C2H8Cl2CuN4 (C2/c): theory against experiment

Volume
- calculated, r²SCAN+rVV10: 10.95 Å³/atom
- expt.: 11.66 Å³/atom (298 K, diffraction)